| Formula | Symmetry | Case | Method | Computed bandgap energy [eV] | measured |
|---|---|---|---|---|---|
| karrooite (magnesium dititanate) | Cmcm | (001) surface, film thickness 10.0 Å | PBEsol | 2.23 | bulk MgTi2O5 (Cmcm): band gap = 3.6 eV (298 K) |
| B1 cesium fluoride | - | - | PBE | 5.26 | band gap = 9.9 eV (rocksalt) |
| Fe3Co2Al | P4/mmm | (110) surface, 3.9 Å film | PBE | 0.00 | - |
| alpha-SnS | Pnma | (010) surface, 8.0 Å film | HSEsol | 1.56 | bulk SnS (Pnma): band gap = 1.1 eV |
| InGa5N6 | P31m | - | PBEsol | 1.37 | - |
| AlIn3Ga4As8 | R3m | - | PBEsol | 0.00 | - |
| dibarium nitride (11-20) | R-3m | film thickness 7.9 Å | PBEsol | 0.00 | bulk Ba2N (R-3m): band gap = 0 eV (metallic, no gap) |
| LuNbO4 | I41/amd | - | r2SCAN | 4.48 | - |